At the DFT-PBEsol level, Sn5C4O [R-3m] shows a formation energy of 0.75 eV/atom.
According to TASK, Zn3HgSSe3 [Cm] has a calculated band gap of 1.80 eV.
According to DFT (r2SCAN), NiCu3PdSc [R3m] has a calculated band gap of 0.00 eV.
At the hybrid DFT (HSE06) level, AlFeGe [I4mm] shows a formation energy of 0.09 eV/atom.
At the MACE-MPA-0 (machine-learned potential) level, InPd [P6/mmm] shows an elastic Debye temperature of 246.5 K.
According to DFT (LDA), Sn3Ni2Au [P63/mmc] (remark: doubtful: it includes the strain energy of another functional's geometry) has a formation energy of -0.21 eV/atom.
Experimentally, MnSi (P213) has an ordered moment of 0.4 μB (cubic B20, for Mn, 0 K). At the AM05 level, B20 manganese silicide [P213] shows a density of states within about 0.2 eV of the Fermi level of 0.735 states/eV per atom, a spin polarisation near the Fermi level of -31.70 % and a largest spin moment on one atom of 0.932 μB.
At the DFT-PBEsol level, Co3CrSc2 [R-3m] shows a density of states within about 0.2 eV of the Fermi level of 0.817 states/eV per atom, a shear modulus (Hill average) of 73.85 GPa, a Young's modulus (Hill average) of 194.4 GPa, an elastic constant C11 of 301.9 GPa, an elastic constant C12 of 100.0 GPa and an elastic constant C13 of 117.9 GPa.
According to DFT (r2SCAN), Cu4AgDy [F-43m] has a density of states within about 0.2 eV of the Fermi level of 1.371 states/eV per atom, a spin polarisation near the Fermi level of -59.46 % and a largest spin moment on one atom of 4.654 μB.
According to DFT (r2SCAN), NiCoTi2 [I4/mmm] has a density of states within about 0.2 eV of the Fermi level of 1.283 states/eV per atom, a shear modulus (Hill average) of 35.00 GPa, a Young's modulus (Hill average) of 98.13 GPa, an elastic constant C11 of 200.2 GPa, an elastic constant C12 of 151.5 GPa and an elastic constant C13 of 143.9 GPa.
According to M11, C6H8Cl6Cu2N4 [P-1] (ε_biax = -2.4% in the (001) plane, all other strains zero) (remark: not the ground state) has a magnetic moment of 0.08 μB/atom.
At the hybrid DFT (HSE06) level, Al2K2Se3S [Pm] (lattice fixed to that of Rb2Al2Se3S) shows an onset of strong absorption (10 per μm) of 4.733 eV, a reflectance at 589 nm of 11.15 %, a refractive index at 589 nm of 2.003, an extinction coefficient at 589 nm of 0.000, a refractive index at 193 nm of 2.559 and an extinction coefficient at 193 nm of 1.252.
According to DFT (r2SCAN), Sr6TeS4Se [C2/m] has a hole mass (harmonic mean over directions) of 0.546 m_e.
According to PBEsol+DMFT, NbHfBa2O6 [Fm-3m] has a largest lasting moment of a d shell in the paramagnet of 0.392 μB, a largest instantaneous moment of a d shell of 1.479 μB and a mass enhancement of the quasiparticles of 1.430.
At the r²SCAN+D3(BJ) level, ZrTeSe [P-3m1] shows a density of states within about 0.4 eV of the Fermi level of 0.236 states/eV per atom, a shear modulus (Hill average) of 20.82 GPa, a Young's modulus (Hill average) of 50.73 GPa, an elastic constant C11 of 90.04 GPa, an elastic constant C12 of 18.50 GPa and an elastic constant C13 of 10.56 GPa.
According to DFT (r2SCAN), NiCoLuAs2 [P4/nmm] has a volume of 15.2 Å³/atom.
At the EAM (force field) level, Ag3Au2 [R-3m] shows an elastic constant C44 of 27.30 GPa, a Poisson's ratio (Hill average) of 0.376, a longitudinal speed of sound in a polycrystal of 3.428 km/s, a transverse speed of sound in a polycrystal of 1.529 km/s and an elastic Debye temperature of 200.4 K.
At the r²SCAN+rVV10 level, C6H14Fe2N4O4S2 [P-1] shows a calculated band gap of 1.70 eV.
According to B1WC, NbBiPb2O6 [R3] has a calculated band gap of 3.11 eV.
According to DFT (LDA), Sn8Ni2Co [P-1] has a volume of 20.7 Å³/atom.
According to HISS, L21 Co2MnGe (-2% equibiaxial strain in (111)) (remark: doubtful) has a volume of 13.3 Å³/atom.
When GeTe (Fm-3m) is measured, the volume is 27.27 Å³/atom (diffraction). According to DFT (LDA), cubic GeTe [Fm-3m] has a volume of 24.9 Å³/atom.
According to DFT (r2SCAN), WNbTi2C3 [Cm] has a density of states within about 0.2 eV of the Fermi level of 0.377 states/eV per atom.
At the r²SCAN+rVV10 level, PbPd5As [P4/mmm] (-2.4% equibiaxial strain in (001)) shows a reflectance at 589 nm of 64.76 %, a refractive index at 589 nm of 3.085, an extinction coefficient at 589 nm of 4.281, a refractive index at 193 nm of 1.521 and an extinction coefficient at 193 nm of 1.756.
At the DFT (r2SCAN) level, Si3GeC4 [Amm2] (external pressure of 12 GPa) shows a volume of 10.6 Å³/atom.
At the DFT-PBEsol level, PdCoSrO6 [P-31m] (uniaxial ε_[0001] = +2%, ε_⊥ = 0) (remark: doubtful: a missing or small moment may come from starting with too little spin, or none) shows a magnetic moment of 0.22 μB/atom.
At the DFT-PBEsol level, Ni5IrTaTi [Pmm2] (ε_biax = -1.5% in the (010) plane, all other strains zero) (remark: doubtful: the average over energy may be far from the value at the Fermi level itself, and can even change the other way) shows a density of states within about 0.2 eV of the Fermi level of 0.346 states/eV per atom.
According to HSE06+D3, Al3Ga5TeSe7 [P3m1] (-2.25% equibiaxial strain in (0001)) has a calculated band gap of 0.81 eV.
At the DFT-PBEsol level, RhYLiSb [F-43m] shows a lowest optical phonon at the zone centre (negative if imaginary) of 136.8 cm⁻¹.
According to DFT-PBEsol, CdLi2STe [P3m1] has a hole mass (harmonic mean over directions) of 0.344 m_e.
In the lab, unstrained MnS2 (Pa-3) shows a volume of 18.76 Å³/atom (diffraction). According to optPBE-vdW, MnS2 [P63mc] (-1.2% biaxial strain in the (0001) plane) has a volume of 18.6 Å³/atom.
At the MACE-MPA-0 (machine-learned potential) level, Ni2ZrHfSi4 [P4mm] (external pressure of 6 GPa) shows a volume of 14.5 Å³/atom.